Simulation summary

In3GaP2As2 [No. 25] / DFT-PBEsol / volume per atom 25.3 Å^3/atom
Zr4Se7S, 2D form / DFT-PBEsol / E_vac − E_CBM 5.59 eV
LaBiFe2O6 [No. 146], -2% biaxial strain in the (0001) plane / DFT (LDA) / largest single-site spin moment (m_max) 3.830 Bohr magnetons
In5GaN6 [No. 156], +1% uniaxial strain along [0001] / DFT-HSE06 / theoretical VBM–CBM gap 0.68 eV
WMoS2Te2 [No. 187], +1.5% shear strain between [11-20] and [0001] / DFT (LDA) / ΔE vs. the undeformed cell 0.379 meV/atom / τ 0.392 GPa
BaMoP2O8 [C2/m], -1% biaxial strain in the (001) plane / DFT (LDA) / largest single-site spin moment (m_max) 1.553 Bohr magnetons [lab value: BaMoP2O8 (C2/m): ordered moment = 1.42 μB (for Mo, with a calculated covalent form factor, at 1.5 K, by neutron diffraction, on a powder)]
FeNbO2Se2 [P2/m], spins ferromagnetic / DFT-HSE06 / largest single-site spin moment (m_max) 4.047 Bohr magnetons
gray As, +2.4% uniaxial strain along [1-100], other dimensions held / PBE+D3(BJ) / ΔE vs. the undeformed cell 5.841 meV/atom / uniaxial stress (tension positive) 3.656 GPa